Simulation summary

PBEsol predicts that L21 AlCo2Ta (-2.25% uniaxial strain along [110], other dimensions held) (remark: without LO-TO splitting) has a highest phonon wavenumber at q = 0 (without LO–TO splitting) of 349 cm-1.
PBEsol gives BeCd4S5 (space group I-4) (at 2 GPa) (remark: without LO-TO splitting) a highest phonon wavenumber at q = 0 (without LO–TO splitting) of 527 cm-1.
PET-MAD-S 1.6 (machine-learned potential) gives Sr2SbH (space group P4/nmm) (remark: without LO-TO splitting) a highest phonon wavenumber at q = 0 (without LO–TO splitting) of 945 cm-1.
PET-OMat-S (machine-learned potential) predicts that Sr4Pt (space group P2/m) (remark: without LO-TO splitting) has a highest phonon wavenumber at q = 0 (without LO–TO splitting) of 128 cm-1.
HISS predicts that ClCsF6 (space group R-3m) (remark: without LO-TO splitting) has a highest phonon wavenumber at q = 0 (without LO–TO splitting) of 615 cm-1.
SevenNet-l3i5 (machine-learned potential) predicts that CuNiP2Sr2 (space group P-6m2) (remark: without LO-TO splitting) has a highest phonon wavenumber at q = 0 (without LO–TO splitting) of 261 cm-1.
PET-OMAD-S (machine-learned potential) gives CsGe2KPd (space group P-6m2) (+2% biaxial strain in the (10-10) plane, other dimensions held) (remark: without LO-TO splitting) a highest phonon wavenumber at q = 0 (without LO–TO splitting) of 342 cm-1.
PBEsol gives AgTeTl (space group P4/nmm) (remark: without LO-TO splitting) a highest phonon wavenumber at q = 0 (without LO–TO splitting) of 112 cm-1.
HSE06+D3 gives titanium(II) bromide (TiBr2) (space group R3m) (remark: without LO-TO splitting) a highest phonon wavenumber at q = 0 (without LO–TO splitting) of 340 cm-1.
LDA gives beta-diarsenic tritelluride (space group R-3m) (remark: without LO-TO splitting) a highest phonon wavenumber at q = 0 (without LO–TO splitting) of 198 cm-1. In experiments on As2Te3 (R-3m), the highest zone-centre phonon is 198.3 cm⁻¹ (powder, 295 K, Raman scattering).
PET-OMat-S (machine-learned potential) gives Bi2Fe (space group I4/mcm) (remark: without LO-TO splitting) a highest phonon wavenumber at q = 0 (without LO–TO splitting) of 111 cm-1.
MACE-MPA-0 (machine-learned potential) predicts that tetragonal monostrontium ruthenate (space group I4/mcm) (-1% uniaxial strain along [001]) (remark: without LO-TO splitting) has a highest phonon wavenumber at q = 0 (without LO–TO splitting) of 611 cm-1.